First-principles data

Compound; Space group; System; Theory; Volume [Å³/atom]; measured
HfSSe; #11; -1.6% axial strain in the [001] direction; PBE+D3(BJ); 22.8; -
RbLaAsCl; R3m; -0.5% biaxial strain in the (0001) plane; SevenNet-0 (machine-learned potential); 34.1; -
ordered LiTa0.5Nb0.5O3; #146; +1.2% axial strain in the [11-20] direction; PET-OMat-S+D3(BJ) (machine-learned potential); 10.7; -
MnGeO3; R3c; -2.4% biaxial strain in the (0001) plane; MACE-MPA-0 (machine-learned potential); 10.3; unstrained MnGeO3 (Pbca): volume = 12.20 Å³/atom (diffraction)
ordered Sn0.5Ge0.5O2; #30; -; AM05; 10.8; -
gamma-TiAl; P4/mmm; -1.2% biaxial strain in the (100) plane; PBEsol; 15.5; -
NiCo2Fe3; #123; biaxially strained by -0.5% in the (100) plane; PBE; 11.6; -
PdRh; #166; biaxially strained by +0.75% in the (0001) plane; PBEsol; 14.2; -
rock salt GeSe; #225; -; PBEsol; 21.4; GeSe (Pnma): volume = 22.57 Å³/atom (diffraction)
AgCuK4P2; #12; -; PBEsol; 26.3; -
ordered W0.5Mo0.5N; #44; biaxially strained by +3.6% in the (001) plane; PBE; 10.8; -
beta-quartz GeO2; #180; -; rigid-ion Morse (force field); 17.1; GeO2 (P42/mnm): volume = 9.20 Å³/atom (diffraction)
orthorhombic ScLaO3; #62; +3% axial strain in the [100] direction; PBEsol; 13.2; unstrained ScLaO3 (Pnma): volume = 13.31 Å³/atom (diffraction)
Nb2TaP3; #187; -; PET-OMat-S (machine-learned potential); 16.1; -
ordered In0.5Ga0.25Al0.25N; #1; P1 chemical order, 56% hetero-pairs; PBEsol; 13.1; -
TaSbO5; #107; under 2.5 GPa; PET-OMAD-S (machine-learned potential); 18.1; -
Mn2CaSb2; #164; -; BLYP; 27.3; -
MoSSe; #187; biaxially strained by +2% in the (0001) plane; PBE+D3(BJ); 19.1; -
Pt7Si4; #187; -; MACE-MPA-0 (machine-learned potential); 16.0; -
ordered W0.5Mo0.5S1.75Se0.25; #156; -; rev-vdW-DF2; 18.3; -
MoNb3S7Se; #156; biaxially strained by +0.5% in the (0001) plane; LDA; 18.5; -
Pb2CGe; #156; -; PBEsol; 21.9; -
VInP2I2; #187; -; vdW-DF-cx; 25.7; -
Sn4C3Ge; P3m1; -1.5% uniaxial strain along [0001]; rev-vdW-DF2; 18.9; -
PbSiGe2; P3m1; -; PBEsol; 25.9; -
AlY2N3; #186; -; r2SCAN; 15.6; -
HfWSe4; #156; -; LDA; 21.3; -
V3Ta3N4; #99; -; PBE; 11.1; -
SbSI; #62; -; SevenNet-0+D3(BJ) (machine-learned potential); 28.9; volume = 29.49 Å³/atom (diffraction)
PbBiSbTe4; I-4m2; -; LDA; 34.3; -
Se; #148; -; PET-OMat-S+D3(BJ) (machine-learned potential); 25.9; volume = 27.51 Å³/atom (diffraction)
3R-InCuO2; -; biaxially strained by +1% in the (0001) plane; revPBE; 15.0; unstrained InCuO2 (R-3m): volume = 13.60 Å³/atom (diffraction)